Simulation summary

* MnRhSb (F-43m): DFT (PBEsol) volume 18.0 Å³ per atom; vs experimental value: volume 19.34 Å³/atom (diffraction)
* tetragonal silicon disulfide, +1% uniaxial strain parallel to [100]: PET-OMat-S (machine-learned potential) (remark: without LO-TO splitting) highest optical phonon frequency at Γ 528 cm⁻¹; vs experimental value: unstrained SiS2 (bulk chain structure of edge-sharing tetrahedra, Ibam): highest zone-centre phonon 630 cm⁻¹ (Raman)
* NaAlS$_2$ (P$\bar{4}$m2): HSE06 hybrid DFT crystallographic density D$_x$ 2.079 g/cm3, average nearest-neighbour interatomic distance 2.386 Å, unit-cell parameter a 3.724 Å, length of lattice vector c 6.573 Å, Na-site bond length averaged over the 4 nearest neighbours 2.716 Å
* CsMgBeCl$_5$ (P1): r2SCAN meta-GGA volume 28.7 Å³ per atom
* Ba$_4$MgSn (P4/mmm): HISS calculated VBM–CBM gap 0.00 eV
* NaGeP (R3m): optB88-vdW calculated minimum vertical band gap 1.310 eV
* M'-lutetium tantalate (P2/c), (100) plane strained biaxially by +1.2%: r2SCAN meta-GGA strain energy 2.567 meV atom⁻¹, mean biaxial stress (tension positive) 2.718 GPa
* Ti$_2$Te (P6$_3$/mmc): TM volume 19.5 Å³ per atom
* Ir$_2$SnPb$_3$ (Pn$\bar{3}$m), shear strain of +1.5% between the [001] and [110] directions: PET-OMAD-S+D3(BJ) (machine-learned potential) strain energy 0.289 meV atom⁻¹, τ$_{shear}$ 0.287 GPa
* Zr$_4$WCr (P4/mmm): HSE06 hybrid DFT E$_f$ 0.21 eV/atom
* Sc$_2$CH$_2$ (P$\bar{3}$m1), (0001) plane strained biaxially by +1%: HSE06 hybrid DFT volume 10.9 Å³ per atom
* NaLiAg2HfS4 (P-42m), -1% biaxial strain in the (001) plane: HSE06 hybrid DFT calculated VBM–CBM gap 2.78 eV
* Ta$_6$TeS$_3$ (Amm2): r2SCAN meta-GGA D(E) averaged from about 0.4 eV below to about 0.4 eV above E$_F$ 0.530 states/eV per atom
* Sc$_2$TaC$_2$ (C2/c): r2SCAN meta-GGA crystallographic density D$_x$ 6.725 g/cm3, average nearest-neighbour interatomic distance 2.179 Å, unit-cell parameter a 5.586 Å, b 9.774 Å, length of lattice vector c 5.602 Å, lattice angle β of the conventional cell 107.8 degrees
* ZrRhBi (F-43m), +1% biaxial strain in the (001) plane: HSE06 hybrid DFT calculated minimum vertical band gap 1.570 eV
* magnesium sulfide (P6$_3$mc), P63mc starting geometry: r2SCAN meta-GGA G$_{VRH}$ 21.37 GPa, E$_{VRH}$ 57.40 GPa, ΔE (vs. P42/mnm phase) -22.50 meV atom⁻¹, Poisson's ratio ν$_H$ in the Hill approximation 0.343, v$_L$ (polycrystal) 6.572 km s⁻¹
* niobium ditelluride (R3m): optB88-vdW (remark: without LO-TO splitting) highest optical phonon frequency at Γ 225 cm⁻¹; vs experimental value: NbTe2 (monoclinic distorted 1T, C2/m): highest zone-centre phonon 254.1 cm⁻¹ (Raman spectroscopy)
* Ta$_3$N (P$\bar{6}$m2): HISS calculated VBM–CBM gap 0.00 eV
* Ba$_2$Zn$_2$OSe$_2$F$_2$ (I4/mmm): HSE06 hybrid DFT c$_{13}$ 43.44 GPa, c$_{33}$ 75.28 GPa, c$_{44}$ 29.08 GPa, Poisson's ratio ν$_H$ in the Hill approximation 0.308, v$_L$ (polycrystal) 4.209 km s⁻¹, aggregate shear-wave velocity V$_S$ 2.215 km s⁻¹
* MnCo4Cd2In (Pmmm): r2SCAN meta-GGA (remark: doubtful; without LO-TO splitting) highest optical phonon frequency at Γ 254 cm⁻¹
* HfTaNbRu$_3$ (P4mm): OFR2 (remark: doubtful: it includes the strain energy of another functional's geometry) E$_f$ -0.42 eV/atom
* orthorhombic molybdenum monoboride: HSEsol frequency of the lowest Γ-point optical mode (negative values denote imaginary frequencies) 212.9 cm⁻¹
* LiYRhSb (F$\bar{4}$3m), at the lattice parameters of LiScRhSb: mBEEF calculated minimum vertical band gap 1.495 eV
* TiCrNiAl (F$\bar{4}$3m), -2.4% uniaxial strain parallel to [001]: r2SCAN meta-GGA volume 13.9 Å³ per atom
* HfV$_4$W (F$\bar{4}$3m): r2SCAN+SOC D(E) averaged from about 0.2 eV below to about 0.2 eV above E$_F$ 1.358 states/eV per atom
* SiCl$_3$Br (Pmn2$_1$): rVV10 calculated VBM–CBM gap 4.26 eV
* V$_3$Si$_5$Ge (C2): MACE-MPA-0 (machine-learned potential) bulk elastic modulus 210 GPa
* MoPtTe4 (P-3m1): rVV10 E$_f$ -0.11 eV/atom
* Ti$_2$Al$_3$ (P4/m): DFT (PBEsol) ρ(300 K) 31.5 micro-ohm cm
* AgBi$_2$PO$_6$ (P2/m): DFT (PBEsol) ω$_{max}$(Γ) of the simulation cell 591.9 cm⁻¹
* Mn$_3$Ir (Pm$\bar{3}$n): HSE06 hybrid DFT (remark: not the ground state) calculated VBM–CBM gap 0.00 eV; vs experimental value: Mn3Ir (L12 (AuCu3 type), Pm-3m): band gap 0 eV (metallic, no gap)
* MgLu$_3$N (Pm$\bar{3}$m): r2SCAN meta-GGA volume 21.2 Å³ per atom